rhombohedral TaBiBa2O6, at 2 GPa; GW (G₀W₀@PBEsol); computed band gap 3.51 eV; vs expt.: TaBiBa2O6 (R-3): band gap 3.2 eV (film, 40 nm, optical absorption)
AlCd2NaTe4 (space group I-42m, No. 121); r²SCAN; computed band gap 1.67 eV
C18H8Se4 (space group P21/c, No. 14); rVV10; computed band gap 1.61 eV
CrZn3 (space group I4/mmm), spins alternating (110) planes; MS0; computed band gap 0.00 eV
hexagonal indium nitride, +1.5% shear strain between [11-20] and [1-100]; HSE06; computed band gap 0.70 eV; vs expt.: unstrained InN (P63mc): band gap 0.7 eV (300 K, direct)
Ti3HfSi2C6 (space group P3m1, No. 156), +2.4% uniaxial strain along [11-20], other dimensions held; HSE06; computed band gap 1.47 eV
C12H12Br2Cl2CuN2 (space group P-1), +3% biaxial strain in the (001) plane, other dimensions held; N12-SX; computed band gap 2.96 eV
trimanganese silicide (space group P63/mmc, No. 194), spins parallel; HSE06; computed band gap 0.00 eV; vs expt.: Mn3Si (Fm-3m): band gap 0 eV (a metal, no gap)
ReRa2AgO6 (space group Fm-3m, No. 225); DSH; computed band gap 3.22 eV
Zn4FeMn (space group Immm, No. 71), +2.25% shear strain between [100] and [001]; HSE06; computed band gap 0.00 eV
HgPbS2 (space group C2/m, No. 12); HSE06 (remark: doubtful); computed band gap 0.34 eV
Ga2MgSr2As4 (space group C2/m, No. 12), +3% shear strain between [100] and [010]; PBEsol; computed band gap 0.00 eV
IrRbCsCl4Br2 (space group I-4m2, No. 119), +1.2% biaxial strain in the (001) plane; GAM; computed band gap 0.00 eV
Ni2Co3GeSi4 (space group Amm2, No. 38); PBEsol; computed band gap 0.00 eV
Al3NiNb2 (space group P63/mmc, No. 194), +1.2% biaxial strain in the (10-10) plane; HSE06; computed band gap 0.00 eV
C8H10ClN3O (space group P-1, No. 2), at 1.5 GPa; r²SCAN+D4; computed band gap 2.93 eV